Crystal	Symmetry	System	Theory	Remark	Result	experiment
awaruite (FeNi3)	-	(111) facet, 8.1 Å film	PW91	-	net magnetic moment μ 1.2 μB/atom	-
Ti2SnPb3O9	P1	neutral missing O atom (site 2 of 6), 45-atom cell	r2SCAN	-	average outward displacement of the defect's nearest neighbors -0.152 Å; maximum change in position of a host atom 0.469 Å	-
ordered Cd0.5Zn0.5S0.5Se0.5	P3m1	neutral interstitial H, 36-atom cell, from the pure elements	MACE-MPA-0 (machine-learned potential)	-	defect formation enthalpy ΔH_f 0.8 eV	-
ordered Ge0.25Si0.75	Pmc21	substitutional In impurity at the Ge site, 1 in 8	PBEsol	-	substitution energy E_sub 1.1 eV	-
ordered ZrS1.5Te0.5	P3m1	substitutional I impurity at the S site (site 1 of 3), under +3% of biaxial strain in the (0001) plane (on the ordered crystal's own axes), 1 in 12	PBE+D3(BJ)	-	cell parameter a 3.702 Å; lattice parameter c 12.62 Å; avg. dopant–NN distance (3 neighbors) 3.039 Å; change in average atomic volume 4.208 %	-
Rh4Ru3	C2/m	-	LDA	doubtful: it includes the strain energy of another functional's geometry	formation energy per atom 0.1 eV per atom	-
ordered In0.5Al0.5P0.5Sb0.5	P3m1	(11-20) facet, 6.4 Å film	PBE	-	mean nearest-neighbour distance 2.513 Å; vertical distance between the film's topmost and bottommost nuclei 5.204 Å; minimum interatomic distance 2.353 Å	-
ordered TiTa0.5Nb0.5O4	Immm	-	RPBE	doubtful	formation energy per atom -2.7 eV per atom	-
GeSb2Te4	R-3m	neutral missing Ge atom, 28-atom cell	PBEsol	-	average outward displacement of the defect's nearest neighbors -0.081 Å; maximum change in position of a host atom 0.388 Å	-
L12 Ni3Cu	-	(111) facet, 10.1 Å film	PET-OMat-S (machine-learned potential)	-	specific surface energy 1.9 J m⁻²	-
Al6PAs2Sb3	Pm	-	LDA	-	average electron effective mass 0.27 m0	-
Ga2AlIn3N6	P31m	(10-10) facet, 15.2 Å film	PBE	-	mean nearest-neighbour distance 1.975 Å; vertical distance between the film's topmost and bottommost nuclei 13.95 Å; minimum interatomic distance 1.873 Å	-
VTaAl2O8	Cm	neutral missing Al atom (site 1 of 2), 36-atom cell	PBEsol	doubtful	total spin moment per cell 1 Bohr magnetons	-
Bi2O2S	I4/mmm	(101) facet, 11.1 Å film	HSE06@PBE	-	calculated smallest direct gap 2.523 eV	-
SnZrBa2O6	P4/mmm	neutral missing Ba atom, 30-atom cell	PBEsol	doubtful: the moment doesn't fit the electron count, so bands are partly filled on this k-mesh	total spin moment per cell 0.758 Bohr magnetons; maximum site-projected spin moment 0.045 Bohr magnetons	-
ordered ScTa0.5Nb0.5O4	Immm	-	LDA	doubtful	average electron effective mass 0.88 m0	-
NaAu2	Fd-3m	neutral Na vacancy, 24-atom cell	PBEsol	-	density of states within about 0.4 eV of the Fermi energy 0.260 states/eV per atom	-
ZrTiO4	P21/m	neutral O vacancy (site 1 of 4), 24-atom cell	PBEsol	-	average outward displacement of the defect's nearest neighbors -0.020 Å; maximum change in position of a host atom 0.189 Å	-
BeCdHgSe3	P3m1	(11-20) surface, 6.1 Å film	r2SCAN	-	mean nearest-neighbour distance 2.405 Å; vertical distance between the film's topmost and bottommost nuclei 4.786 Å; minimum interatomic distance 2.156 Å	-
Bi2Sb2PO4Cl	Cm	-	MACE-MPA-0 (machine-learned potential)	doubtful: the cell and its end members may not have kept one structure	mixing energy relative to Bi4PO4Cl and Sb4PO4Cl in the C2/m structure -18.82 meV atom⁻¹	-
ordered GaP0.6As0.4	R3m	(11-20) facet, 3.9 Å film	PBEsol	-	calculated smallest direct gap 1.867 eV	GaP0.6As0.4 (alloy, F-43m): smallest direct gap 2.16 eV (polycrystal, 1e+17 carriers per cm³, 300 K, electroreflectance)
In4PAs3	Pmm2	-	PBE	-	cell volume per atom 29 Å3/atom	-
AlSb	R-3m	sheet, 1 layer	rev-vdW-DF2	-	WF 4.4 eV	AlSb (zincblende, F-43m): work function 4.86 eV
In2S3	P61	-	r2SCAN	doubtful: it includes the strain energy of another functional's geometry	formation energy per atom -0.7 eV per atom	In2S3 (I41/amd): formation enthalpy -360 kJ/mol (298 K, thermochemical tables)
AgMg2Li	Fm-3m	-	LDA	-	density of states within about 0.4 eV of the Fermi energy 0.330 states/eV per atom	-
ordered In0.5Ga0.5Se	P3m1	sheet, 2 layers	PBE+D3(BJ)	-	mean nearest-neighbour distance 2.571 Å; out-of-plane distance between the outermost atoms 13.29 Å; average spacing between neighboring layers 8.167 Å	-
SnTaSe4	P2/m	sheet, 2 layers	PBE+D3(BJ)	-	cleavage energy E_cl 0.5 J m⁻²	-
ordered Bi2Se1.5S1.5	P2/m	-	SevenNet-l3i5+D3(BJ) (machine-learned potential)	-	cell volume per atom 27 Å3/atom	-
AlN	F-43m	(110) surface, 4.6 Å film	PBE	doubtful: it includes the strain energy of another functional's geometry	specific surface energy 2.4 J m⁻²	-
Zr2HfCN2	P3m1	neutral antisite Hf on the Zr sublattice (next to 6 N), 24-atom cell, from the pure elements	PET-OMAD-S (machine-learned potential)	-	defect formation enthalpy ΔH_f 0.0 eV	-
ordered Hf0.5Zr0.5STe	Pm	sheet, 2 layers	rev-vdW-DF2	doubtful	WF 4.9 eV	-
Ga2NAs	P-4m2	neutral antisite Ga on the As sublattice, 32-atom cell, from the pure elements	WC	doubtful: it includes the strain energy of another functional's geometry	defect formation enthalpy ΔH_f 1.1 eV	-